Computed values

Calculations on Ti2Ni-type Mg2Pd with r²SCAN yield a cell volume per atom of 18.0 Å³ per atom. With r2SCANh, we obtain for Ga3Nb12AsO36 (Cm) a cell volume per atom of 12.3 Å³ per atom. With HSE06+D3, we obtain for yellow-phase CsSnI3 (#62) a cell volume per atom of 41.7 Å³ per atom. As measured, it has a volume of 43.59 Å³/atom (300 K, diffraction). Calculations on PtAu2 (#164) with r2SCAN+rVV10 yield a cell volume per atom of 16.4 Å³ per atom. With r2SCAN+U, we obtain for In3VO6 (#148) a cell volume per atom of 12.4 Å³ per atom. Calculations on Cd2AsCl2 (#14) with r2SCAN+rVV10 yield a cell volume per atom of 25.5 Å³ per atom. Measurements on it find a volume of 25.63 Å³/atom (diffraction). Calculations on YRhGa (#62) with r²SCAN yield a cell volume per atom of 18.8 Å³ per atom. With r²SCAN, we obtain for Nb4W2Mo3 (P-3m1) a cell volume per atom of 16.6 Å³ per atom.